DFT results

Ca3CdNb2O9 (space group P-3m1, #164), with the lattice vectors of Ca3FeNb2O9; r²SCAN; calculated band gap E_g: 2.83 eV
CdSbI (space group P2_1/m, #11); HSE06+D3(BJ); calculated band gap E_g: 0.60 eV
ordered AlSb0.5As0.5 (space group R-3m, #166); GGA-PBEsol; softest optical mode frequency at q = 0 (negative if unstable): 33.13 cm-1
Au2InBi3 (space group P4/mmm, #123); GGA-PBEsol (remark: doubtful); density of states N(E) averaged over approximately E_F ± 0.2 eV: 0.456 states/eV per atom
Sr2YBiO2Te3 (space group Cm, #8), (001)-plane biaxial strain: +2.4%, cell clamped out of plane; r²SCAN; energy relative to the unstrained structure: 7.420 meV/atom; average in-plane stress (tensile positive): 1.730 GPa
Cu4P6N12O (space group I-43m, #217); GGA-PBEsol; magnetization M: 0.17 μ_B/atom
MoReS2Te2 (space group P-6m2, #187); LDA (remark: doubtful: it includes the strain energy of another functional's geometry); heat of formation: -0.33 eV per atom
CsKInBi (space group R3m, #160), at p = 2 GPa; r²SCAN; effective mass of electrons: 0.38 m0
Ni3AgCuGa3 (space group Pmm2, #25), (100) plane strained biaxially by +1.5%; r²SCAN; a-axis lattice constant: 2.694 angstrom; cell parameter along the b axis: 7.473 angstrom; lattice constant c: 5.241 angstrom; volumetric mass density: 8.760 g/cm^3; average nearest-neighbor distance ⟨d_NN⟩: 2.469 angstrom; shortest center-to-vertex distance in the Ga coordination polyhedron: 2.439 angstrom
Fe13Ga3 (space group Amm2), at 10 GPa; r²SCAN; longest Fe bond length in the first coordination shell: 3.075 angstrom; volume strain ε_V: -5.273 %
Sc2TaNbN4O2 (space group Pm, #6); GGA-PBEsol; heat of formation: -1.88 eV per atom
MnPd3Co3Pt (space group P4mm); optB88-vdW; magnetization M: 1.24 μ_B/atom
Mg7Tl (space group P-6m2); OFR2; heat of formation: -0.01 eV per atom
C8H10Se4 (space group P2_1, #4); HSE06+D3; atomic volume: 12.8 Å3/atom
NdPt2Zn3 (space group P6/mmm, #191); r²SCAN; magnetization M: 0.57 μ_B/atom
SnS (space group P21/m), +3% biaxial strain in the (010) plane; HSE06; calculated band gap E_g: 0.85 eV; vs measured: unstrained SnS (orthorhombic layered, Pnma): band gap = 1.15 eV (80 K, optical absorption)
Ru2NiAl3 (space group P4/mmm, #123), ε_[001] = +1.6%, uniaxial; MS-B86bl; density of states N(E) averaged over approximately E_F ± 0.2 eV: 0.530 states/eV per atom; energy relative to the unstrained structure: 2.135 meV/atom; uniaxial stress (tension positive): 3.908 GPa
Zr2NbS3Te3 (space group P3m1, #156); PBEsol+DMFT; largest local d moment surviving at long times in the paramagnet: 0.340 μ_B; maximum equal-time d-shell moment: 1.763 μ_B; quasiparticle mass enhancement: 1.153
Y2CoWO6 (space group R-3, #148), spins antiparallel between neighbouring (0001) planes; r²SCAN; atomic volume: 11.7 Å3/atom
Cu4Co8Sn3Si (space group R-3m, #166), at p = 4 GPa; GGA-PBEsol; volume strain ε_V: -1.897 %
CuPd4In (space group Cmmm); r²SCAN; heat of formation: -0.34 eV per atom
MoAl5 (space group P321, #150); SCAN (remark: doubtful: it includes the strain energy of another functional's geometry); heat of formation: -0.27 eV per atom
Ni3AuN (space group Pm-3m); MGGAC; density of states N(E) averaged over approximately E_F ± 0.4 eV: 1.127 states/eV per atom
Mo5Al2C2N (space group R-3m), on the lattice of Ti5Al2C2N; r²SCAN; average nearest-neighbor distance ⟨d_NN⟩: 2.251 angstrom; average distance from the Mo site to its first coordination shell: 2.139 angstrom
hexagonal GST-147, applied [11-20]–[1-100] shear of +2.25%; r2SCAN+rVV10; average nearest-neighbor distance ⟨d_NN⟩: 2.998 angstrom; shortest center-to-vertex distance in the Sb coordination polyhedron: 2.985 angstrom; longest Sb bond length in the first coordination shell: 3.180 angstrom
In3Bi3Te5Se (space group Cm, #8); PET-OMAD-S (machine-learned potential); VRH shear modulus G: 12.24 GPa; E_Hill: 32.30 GPa; polycrystalline Poisson's ratio ν (Hill average): 0.320; longitudinal sound velocity v_l (polycrystalline): 2.512 km/s; polycrystalline transverse sound velocity: 1.293 km/s; Θ_D (elastic): 135.9 K
LaPd3 (space group P6_3/mmc, #194); LDA; atomic volume: 17.5 Å3/atom; vs measured: LaPd3 (Pm-3m): volume = 18.85 Å³/atom (diffraction)
Cd6Rh2Pt (space group P-3m1, #164); vdW-DF3-opt2; density of states N(E) averaged over approximately E_F ± 0.2 eV: 0.402 states/eV per atom
L10 VRh; M06-SX; calculated band gap E_g: 0.00 eV
columbite-type tin dioxide, ε_[001] = +2.4%, uniaxial; SevenNet-l3i5 (machine-learned potential); atomic volume: 12.5 Å3/atom; vs measured: unstrained SnO2 (P42/mnm): volume = 11.92 Å³/atom (diffraction)
Cu2TiF6 (space group P-31m, #162); DD-PBE0; calculated smallest valence-to-conduction band gap at the same k-point: 1.655 eV
Ga3NBi2 (space group P4/mmm, #123); N12; heat of formation: 0.45 eV per atom